Simulation summary

CsCl-type MnZn
functional: DFT (PBE)
cell volume per atom: 13.8 Å^3/atom
experiment: volume 14.47 Å³/atom (diffraction)

Co2(AsO4)Cl (I41/amd)
functional: r2SCAN+U
calculated direct gap E_g^dir: 3.02 eV

MgAu2S2 (I-42d)
functional: DFT (r2SCAN)
calculated direct gap E_g^dir: 2.15 eV

NbRhP (Pnma)
functional: DFT (PBE)
E_f: -0.92 eV per atom